{"formula": "gaseous CuH(acac)⁻", "case": "anion of: (acetylacetonato)hydridocopper", "xc": "ωB97M-V//ωB97X-D3(BJ)", "lowest-energy spin multiplicity": 1}
{"formula": "Si on the Ni sublattice at the Σ5 (310)[001] symmetric tilt GB of NiSi2 with the fluorite structure", "case": "a single antisite in a boundary cell of area 0.92 nm²", "xc": "DFT-PBEsol", "remark": "not checked against measurements; the fracture surfaces are metastable; the cut leaves faces that lie above the crystal's plain ones", "segregation energy at the free surface minus that at the interface per antisite atom (both negative if bound), with the antisite atom in its as-cleaved surface site [eV]": -0.69}
{"formula": "Al0.5Ga0.5N grown pseudomorphically on GaN(0001)", "case": "N atom (bonded to 2 Al at 1.91 Å and 2 Ga at 1.96 to 1.97 Å; 6.1 Å into the Al0.5Ga0.5N from the interface at the Ga face (0001) of GaN) in a stack", "xc": "HSE06 ΔSCF", "remark": "atoms' shifts narrowly missed their lab check; one small model of the interface; the alloy is an ordered stand-in; includes this model's interface dipole", "N 1s binding energy shift relative to the average inside the GaN layer [eV]": -0.07}
{"formula": "Ru1 Ti1", "sg": "Pm-3m", "case": "copper diffusion via vacancies, on the Ti sublattice, in a pair with one Ti vacancy", "xc": "DFT-r2SCAN", "QTAIM charge of Cu in the ground-state configuration [e]": -0.12, "magnetic moment of Cu in the lowest-energy state [μ_B]": 0.0, "relaxation volume Ω_rel of the lowest-energy state [Å^3]": -9.4, "closest Cu-Ru contact in the lowest-energy structure [Å]": 2.69, "closest Cu-Ti contact in the lowest-energy structure [Å]": 2.95}
{"formula": "amorphous InGaZnO_x (In/Ga/Zn molar ratio 2/2/1)", "case": "In atom (bonded to 5 O; 3.87 Å from the defect) at interstitial H (charge -1; as H on metal; nearest metals In at 1.9 Å, In at 1.9 Å, Zn at 3.0 Å, Ga at 3.3 Å and In at 3.4 Å)", "xc": "DFT-r2SCAN", "remark": "such values missed their lab check, which had only other elements; a learned potential made the glass; usually not the lowest form at this charge", "¹¹⁵In C_Q [MHz]": 232, "asymmetry ηQ of the quadrupole coupling tensor": 0.66}
{"formula": "tetragonal (P42/nmc) Hf0.5Zr0.5O2:Y with Y at a cation-site fraction of 12.5% and compensating V_O at an O-site fraction of 3.12%", "case": "Hf14Zr14Y4O62 SQS supercell, one configuration, matched to the polar phase's (001) plane at -2% biaxial strain, own lowest-energy orientation", "xc": "DFT-r2SCAN", "remark": "not checked against measurements; the tetragonal cell is distorted, and is tetragonal only on average", "shortest lattice parameter of the pseudocubic cell [Å]": 4.988, "middle pseudocubic lattice parameter [Å]": 5.167, "longest edge of the pseudocubic cell [Å]": 5.207}
{"formula": "WSSe/WSSe bilayer (AbA BcB, bottom layer S-W-Se, top layer Se-W-S, both read upward)", "case": "site letters run upward, cations lowercase and anions uppercase, doped between two symmetric gate electrodes, Fermi statistics at 300 K, nuclei fixed", "xc": "r2SCAN+rVV10", "remark": "not checked against measurements", "fraction of the 2DHG in layer 1 from the bottom at sheet density ps = 3×10¹³ cm⁻²": 0.47, "fraction of the 2DHG in layer 2 from the bottom at sheet density ps = 3×10¹³ cm⁻²": 0.53, "fraction of the 2DHG in layer 1 from the bottom at sheet density ps = 1×10¹³ cm⁻²": 0.46, "fraction of the 2DHG in layer 2 from the bottom at sheet density ps = 1×10¹³ cm⁻²": 0.54, "fraction of the 2DHG in layer 1 from the bottom at sheet density ps = 0.3×10¹³ cm⁻²": 0.45, "fraction of the 2DHG in layer 2 from the bottom at sheet density ps = 0.3×10¹³ cm⁻²": 0.55}
{"formula": "an extra Ba atom in organosilicate glass (SiCOH) with CH2 as a quarter of its bridges", "case": "mean over cells' lowest sites", "xc": "PBEsol on r2SCAN geometries", "remark": "not checked against measurements; the glass is a bond-switching model", "(2+/0) transition level above the valence band [eV]": 3.02}
{"formula": "Rh2 Si1", "sg": "Pnma", "case": "cell setting with b < a < c", "xc": "DFT-r2SCAN", "cell length a [Å]": 5.460, "lattice constant b [Å]": 3.923, "unit-cell edge length c [Å]": 7.362, "lab value": "a = 5.41, b = 3.93, c = 7.38 Å (X-ray diffraction, on the paper's own axes)"}
{"formula": "one Ti adatom on unsupported graphene with a tri-vacancy", "case": "where the atom settles on the sheet", "xc": "r2SCAN+rVV10", "remark": "this method missed its lab check", "absolute out-of-plane displacement from the sheet mid-plane [Å]": 0.01}
{"formula": "the gas-phase dissociative electron attachment e⁻ + nOctSH → CH3CH2CH2CH2CH2CH2CH2CH2S⁻ + H", "case": "parent molecule: 1-octanethiol", "xc": "CCSD(T)//ωB97X-D3(BJ)", "remark": "not checked against measurements", "thermochemical threshold Eth(0 K) [eV]": 1.67}
{"formula": "a free-standing (100) film of 6 cation layers cut from rutile (P42/mnm) SnO2", "case": "2×1 cell, with 1 × (O replaced by 2 Cl) on each face per 30 Å² cell", "xc": "r2SCAN+rVV10", "remark": "not checked against measurements", "average Bader charge on the cations of cation plane 1, counting inwards from the surface (mean of the two sides) [e]": 2.40, "average Bader charge on the cations of cation plane 2, counting inwards from the surface (mean of the two sides) [e]": 2.59, "average Bader charge on the cations of cation plane 3, counting inwards from the surface (mean of the two sides) [e]": 2.60}
{"formula": "the aqueous equilibrium [Pd(NO3)(H2O)3]⁺ ⇌ [Pd(NO3)(OH)(H2O)2] + H⁺", "case": "ligand, in any protonation state: nitrate", "xc": "ωB97M-V/SMD//B3LYP-D4 with 12 explicit outer waters plus a DLPNO-CCSD(T) correction found without them", "remark": "the same calculation in ωB97M-V/SMD missed its lab check; the method's mean absolute error on like measurements is 1.9 log units", "negative base-10 logarithm of the acid dissociation constant at 25 °C": 4.6}
{"formula": "SnF2Br⁻ + Br dissociation channel of isolated SnF2Br2⁻", "xc": "ωB97M-V//ωB97X-D3(BJ)", "remark": "not checked against measurements", "dissociation energy D_0 [eV]": 1.50}
{"formula": "bare Pt(111) surface", "case": "reaction MoF6 → MoF5* + F*, A = 1.07 nm² per cell", "xc": "RPBE//r2SCAN+rVV10", "remark": "r2SCAN+rVV10 missed its lab check on barriers; a higher saddle may lie on the way; a structure isn't fully relaxed; its electronic state is in doubt", "activation energy Ea referenced to the adsorbed state [eV]": 1.57}
{"formula": "the reaction Mo(C2H5)Cl3* → MoCl3* + C2H5* on Mo(110)", "xc": "harmonic transition-state theory on rev-vdW-DF2", "remark": "this method missed its lab check on barriers; only an estimate, as no saddle converged", "log10 of the reverse rate coefficient in s⁻¹ per surface site at 300 °C, for unit coverages of the reacting species": 13.1}